Calculations on Ba2Lu2O5 (barium lutetium oxide) [#46] with HSE06 yield a calculated minimum direct band gap of 3.79 eV.
With HSE06+D3, we obtain for BiSbSe3 [#160] a calculated minimum direct band gap of 0.30 eV, a calculated band-gap energy (incl. SOC) of 0.19 eV, a mass density of 7.16 g/cm^3 and an energy above the convex hull of competing phases of 14 meV/atom.
Calculations on K6Si2O7 [#14] with r2SCAN+rVV10 yield a calculated minimum direct band gap of 4.26 eV.
Calculations on MgV4O10 (magnesium vanadium oxide) [#2] with HSE06 yield a calculated minimum direct band gap of 2.68 eV.
Calculations on Sr3La4O9 (strontium lanthanum oxide) [#9] with HSE06 yield a calculated minimum direct band gap of 5.33 eV.
With HSEsol, we obtain for HgAg2GeSeS3 [#8] a calculated minimum direct band gap of 1.00 eV, a mass density of 5.96 g/cm^3 and an energy above the convex hull of competing phases of 11 meV/atom.
Calculations on Ca5Pb2GaBr16 [Cm] with HSEsol yield a calculated minimum direct band gap of 0.93 eV, a mass density of 3.96 g/cm^3 and an energy above the convex hull of competing phases of 50 meV/atom.
Calculations on CsAuSnSe3 [C2/m] with HSEsol yield a calculated minimum direct band gap of 1.98 eV, a calculated band-gap energy (incl. SOC) of 1.91 eV, a mass density of 5.65 g/cm^3 and an energy above the convex hull of competing phases of 6 meV/atom.
Calculations on BaSr2MgSi2O8 [P-3m1] with HSE06 yield a calculated minimum direct band gap of 6.83 eV.
With HSE06, we obtain for In2AlP3 (indium aluminum phosphide) [#119] a calculated minimum direct band gap of 2.12 eV, a calculated band-gap energy (incl. SOC) of 2.08 eV, a mass density of 4.06 g/cm^3 and an energy above the convex hull of competing phases of 16 meV/atom.
Calculations on LiBaSb (lithium barium antimonide) [#194] with HSE06 yield a calculated minimum direct band gap of 1.45 eV.
Calculations on Cs4RhO5 (cesium rhodium oxide) [#11] with HSE06 yield a calculated minimum direct band gap of 1.30 eV.
Calculations on BeAg2SiS4 [#82] with HSE06 yield a calculated minimum direct band gap of 3.56 eV.
Calculations on Mo3I8 [P21/c] with HSE06 yield a calculated minimum direct band gap of 2.36 eV.
Calculations on Ca2GeO4 [#227] with HSE06 yield a calculated minimum direct band gap of 4.16 eV and a calculated band-gap energy (incl. SOC) of 4.15 eV.
With HSE06, we obtain for ZnCu2SiTe2Se2 [#5] a calculated minimum direct band gap of 1.39 eV, a mass density of 5.46 g/cm^3 and an energy above the convex hull of competing phases of 16 meV/atom.
With HSE06, we obtain for Ga2ZrCl6 (gallium zirconium chloride) [#14] a calculated minimum direct band gap of 3.41 eV and a calculated band-gap energy (incl. SOC) of 3.41 eV.
With HSE06, we obtain for InBa2O3I [#129] a calculated minimum direct band gap of 2.92 eV and a calculated band-gap energy (incl. SOC) of 2.57 eV.
In the lab, V2Ba3O8 (R-3m) shows an optical gap of 4.0 eV (rhombohedral, fundamental absorption boundary, optical absorption) and a band gap of 3.57 eV (powder, UV-vis diffuse reflectance). Calculations on gurimite (V2Ba3O8) with HSE06 yield a calculated minimum direct band gap of 5.55 eV and a calculated band-gap energy (incl. SOC) of 5.37 eV.
Calculations on Tl2TeS4 [#14] with HSE06 yield a calculated minimum direct band gap of 1.38 eV.
In experiments on ZnCu2SiS4 (wurtz-stannite, Pmn21), the smallest direct gap is 3.32 eV (300 K). With HSE06, we obtain for wurtz-kesterite ZnCu2SiS4 a calculated minimum direct band gap of 3.10 eV.
With HSE06, we obtain for Al2SeS2 [I41md] a calculated minimum direct band gap of 4.00 eV and a calculated band-gap energy (incl. SOC) of 3.81 eV.
Calculations on Mg2GeS4 [Pnma] with HSE06 yield a calculated minimum direct band gap of 3.61 eV and a calculated band-gap energy (incl. SOC) of 3.49 eV.
With HSE06, we obtain for chalcopyrite BeSnAs2 [I-42d] a calculated minimum direct band gap of 1.53 eV, a calculated band-gap energy (incl. SOC) of 1.21 eV, a mass density of 5.22 g/cm^3 and an energy above the convex hull of competing phases of -63 meV/atom.
Calculations on ZnTiF6 (zinc titanium fluoride) [#148] with HSE06 yield a calculated minimum direct band gap of 6.60 eV.
Calculations on Li2CdSnTe4 (lithium cadmium tin telluride) [#82] with HSE06 yield a calculated minimum direct band gap of 1.96 eV.
Calculations on BeCu2GeSe4 [#82] with HSE06 yield a calculated minimum direct band gap of 1.44 eV and a calculated band-gap energy (incl. SOC) of 1.30 eV.
Calculations on SrPr2O4 (strontium praseodymium oxide) [#62] with HSE06 (remark: 4f levels left out) yield a calculated minimum direct band gap of 4.66 eV and a calculated band-gap energy (incl. SOC) of 4.63 eV.
With HSE06, we obtain for trirutile WCr2O6 a calculated minimum direct band gap of 3.08 eV and a calculated band-gap energy (incl. SOC) of 2.82 eV.
With HSE06, we obtain for B2S3 [#14] a calculated minimum direct band gap of 3.27 eV.
Calculations on SnVO4 (tin vanadium oxide) [#109] with HSE06 yield a calculated minimum direct band gap of 2.76 eV, a mass density of 5.96 g/cm^3 and an energy above the convex hull of competing phases of 50 meV/atom.
With HSE06, we obtain for Zn3BeTe4 (zinc beryllium telluride) [#121] a calculated minimum direct band gap of 2.73 eV and a calculated band-gap energy (incl. SOC) of 2.42 eV.